First-principles data

r2SCAN+rVV10 run on monoclinic CsKSn2O3 (cesium potassium tin oxide) (C2), at the lattice parameters of CsKPb2O3 finished: theoretical energy gap = 1.67 eV
M06-SX run on Mg2Cd2ZnS5 (Imm2) finished: theoretical energy gap = 3.19 eV
GW (G₀W₀@HSE06) run on Li2H6PtO6 (P-3), -2.25% biaxial strain in the (0001) plane finished: theoretical energy gap = 6.12 eV
hybrid DFT (HSE06) run on orthorhombic Ru2Mn2YLaP4 (C222) finished: theoretical energy gap = 0.00 eV
BEEF-vdW run on hexagonal Pt-Zn-Ga compound PtZn2Ga (P63/mmc) finished: theoretical energy gap = 0.00 eV
DFT-LDA run on rock salt niobium monocarbide finished: theoretical energy gap = 0.00 eV [experiment: band gap = 0 eV (a metal, no gap)]
ωB97X run on Pd2GeO6 (C2/m) finished: theoretical energy gap = 7.76 eV
hybrid DFT (HSE06) run on rhombohedral CdHg2Be2Te5 (cadmium mercury beryllium telluride) (R3m) finished: theoretical energy gap = 0.89 eV
DFT (PBEsol) run on BaRuGa3 (I4mm) finished: theoretical energy gap = 0.00 eV
SCAN run on cubic Ba2HfFeO6 (barium hafnium iron oxide) (Fm-3m) finished: theoretical energy gap = 0.00 eV
AM05 run on monoclinic VAg2PO6 (C2/m), under biaxial strain of +2% in the (010) plane finished: theoretical energy gap = 1.88 eV
hybrid DFT (HSE06) run on monoclinic Fe-Co-Ni compound FeCoNi3 (Cm) (remark: doubtful: the cell isn't fully relaxed) finished: theoretical energy gap = 0.00 eV
mBJ run on wurtzite boron phosphide (P63mc) finished: theoretical energy gap = 1.96 eV [experiment: BP (F-43m): band gap = 2.2 eV (powder, optical spectroscopy)]
GW (G₀W₀@HSE06) run on tetragonal scandium arsenate (I41/a) finished: theoretical energy gap = 6.94 eV
N12 run on Cd3Zn2STe4 (R3m) finished: theoretical energy gap = 0.49 eV
DFT (r2SCAN) run on trigonal Cd4Zn2SeTe5 (P3m1), biaxially strained by +3% in the (0001) plane, cell otherwise fixed finished: theoretical energy gap = 0.87 eV
HISS run on orthorhombic dinickel germanide (Pmmn) finished: theoretical energy gap = 0.00 eV
hybrid DFT (HSE06) run on ZnNi2Si2 (I4/mmm) finished: theoretical energy gap = 0.00 eV
MS-PBEl run on hexagonal InHBr2 (P63/mmc) finished: theoretical energy gap = 0.70 eV
DFT (r2SCAN) run on cubic Ca-Au compound CaAu5 (F-43m) finished: theoretical energy gap = 0.00 eV [experiment: band gap = 0 eV (AuBe5 type, a metal, no gap)]
DFT (r2SCAN) run on GaAl3N3P (Amm2), at 15 GPa finished: theoretical energy gap = 0.00 eV
hybrid DFT (HSE06) run on CsLiOsO4 (I-4) finished: theoretical energy gap = 2.29 eV
TPSSh run on rhombohedral Cs3K2AgSb2 (cesium potassium silver antimonide) (R-3m), under biaxial strain of -4.5% in the (0001) plane finished: theoretical energy gap = 1.80 eV
HSEsol run on rhombohedral SnSi9 (tin silicide) (R3m) finished: theoretical energy gap = 0.28 eV
CAM-B3LYP run on orthorhombic Al3InAsSb3 (Amm2) finished: theoretical energy gap = 3.39 eV
hybrid DFT (HSE06) run on monoclinic SnNa2Cl4F2 (C2/m) finished: theoretical energy gap = 4.14 eV
hybrid DFT (HSE06) run on monoclinic Fe2Sb2O7 (C2/m) (remark: not the ground state) finished: theoretical energy gap = 0.00 eV
HSE12 run on tetragonal SrRhGe3 (strontium rhodium germanide) (I4mm), 5 GPa finished: theoretical energy gap = 0.00 eV
hybrid DFT (HSE06) run on tetragonal Sr-Al compound SrAl4 (I4/mmm), at the lattice parameters of SrMg4 finished: theoretical energy gap = 0.00 eV
PBEsol+SOC run on cubic beryllium telluride (F-43m), shear strain of +1.12% between the [110] and [001] directions finished: theoretical energy gap = 1.54 eV [experiment: unstrained BeTe (F-43m): band gap = 2.8 eV]
DFT (r2SCAN) run on Cu2ZnPbSe4 (I-4) finished: theoretical energy gap = 0.00 eV
HISS run on monoclinic HfMgAsP (P2/m) finished: theoretical energy gap = 0.00 eV